First-principles data

Crystal	Symmetry	Method	Result	lab value
Li5NiSb2	Pmmn	r2SCAN	magnetic moment per atom 0.0 μ_B/atom	-
tetragonal TlAg(CN)2	P4/mmm	r2SCAN	calculated minimum direct band gap 2.43 eV	-
orthorhombic copper(I) sulfate	Fddd	PBE	V/N 15 Å3/atom	-
tetragonal NbCoGeH	P4/nmm	r2SCAN	density 8.47 g/cm^3; E_hull (compound itself excluded from the hull) 164 meV per atom; E_coh 4.56 eV per atom; D(EF) 0.41 per eV per atom	-
Bi2Si2O5	C2	a Pourbaix diagram (r²SCAN+rVV10, with tabulated energies of ions and oxides)	maximum percentage of non-O, non-H atoms lost to dissolution or gas evolution at pH 7 from −0.7 to 0.7 V 50 %; Pilling–Bedworth ratio for the O-containing solids formed at the material's least stable point from −0.7 to 0.7 V at pH 7 0.0; maximum Pourbaix decomposition energy at pH 7 from −0.7 to 0.7 V 0.63 eV per atom	-
trigonal NaFe2O3	P-3m1	r²SCAN+rVV10	V/N 10 Å3/atom	volume 10.42 Å³/atom (diffraction)
TiFe4Co5	P4/m	r2SCAN	V/N 12 Å3/atom	-
Ca2Gd	P-3m1	PBE	enthalpy of formation 0.1 eV per atom	-
Ca2(CN2)Te	C2/m	r²SCAN+rVV10	magnetic moment per atom 0.0 μ_B/atom	-
trigonal Li5Te2Br	P3m1	HSEsol	magnetic moment per atom 0.0 μ_B/atom	-
alpha-germanium monosulfide	-	r²SCAN+D4	density 4.09 g/cm^3; E_hull (compound itself excluded from the hull) 16 meV per atom	density 4.24 g/cm³ (single crystal, 298 K)
MnSe	P-43m	r²SCAN+rVV10	V/N 25 Å3/atom	MnSe (P63mc): volume 24.70 Å³/atom (diffraction)
LiV2F6	P42/mnm	r²SCAN+U	density 3.66 g/cm^3; E_hull (compound itself excluded from the hull) -25 meV per atom; D(EF) 0.25 per eV per atom	-
monoclinic AgNiF4	P2/m	r²SCAN+U	density 5.10 g/cm^3; E_hull (compound itself excluded from the hull) 68 meV per atom; D(EF) 0.17 per eV per atom	-
orthorhombic MnFeO2	Pnma	r²SCAN+U	magnetic moment per atom 0.0 μ_B/atom	-
Ca2CoAlO5	P1	r²SCAN+U	current spin polarization along the optimal direction 0.0 %; largest altermagnetic splitting between spin-up and spin-down bands 0.00 eV; mean altermagnetic spin-splitting energy ⟨ΔE⟩ 0.000 eV	-